Computed values

r²SCAN+rVV10 shifted to the HSE06 gap run on LiC3O3N3H3Cl (R3m, #160) finished: refractive index n (λ → ∞) = 1.65, clamped-ion dielectric permittivity ε(∞) = 2.72, refractive index at 589 nm = 1.67, optical birefringence (λ → ∞) = 0.293, 589 nm birefringence = 0.313, V_d = 42
r²SCAN run on AuCu3-type In3Tm finished: mean atomic volume = 23.9 A^3/atom; vs observed: volume 23.53 Å³/atom (diffraction)
r²SCAN run on Al3Co2Ti3 (P-62m, #189) finished: nearest-neighbour Ti–Co distance = 2.50 angstrom, nearest-neighbour Co–Al distance = 2.65 angstrom
r²SCAN run on Ba3Pd4Zn2In2 (P-3m1) finished: 5p-projected electron count per Ba site in the occupied bands = 6.0, centroid of the occupied Ba 5p PDOS (E_F = 0) = -13.84 eV, 4d-projected electron count per Pd site in the occupied bands = 9.6, centroid of the occupied Pd 4d PDOS (E_F = 0) = -2.90 eV, 3d-projected electron count per Zn site in the occupied bands = 10, centroid of the occupied Zn 3d PDOS (E_F = 0) = -7.40 eV
r²SCAN run on Ge2IrPdSr (I-4m2, #119) finished: Sr 4d contribution to N(E_F) in states per eV per Sr atom = 0.38, Ir 5d contribution to N(E_F) in states per eV per Ir atom = 0.91, Pd 4d contribution to N(E_F) in states per eV per Pd atom = 0.47, Ge 4s contribution to N(E_F) in states per eV per Ge atom = 0.037, Ge 4p contribution to N(E_F) in states per eV per Ge atom = 0.41
r²SCAN+rVV10 run on PuTe3 (Cmcm, #63) finished: net magnetization = 0.46 T, spin polarisation at the Fermi level = 54 %
r²SCAN+rVV10 run on Br8MgNa3Rb3 (R-3m, #166) finished: electron effective mass m_n* (density of states) = 0.39 mₑ, 300 K effective density of conduction-band states N_C = 6e+18 cm^-3, energy separation to the next conduction band = 1.17 eV, hole eff. mass = 4.5 mₑ, valence-band density-of-states effective mass = 7.6 mₑ, effective density of states in the valence band at 300 K = 5.2e+20 cm^-3
r²SCAN+U run on CrGd2MgO6 (P-1, #2) finished: energy separation to the next valence band of the same spin = 0.03 eV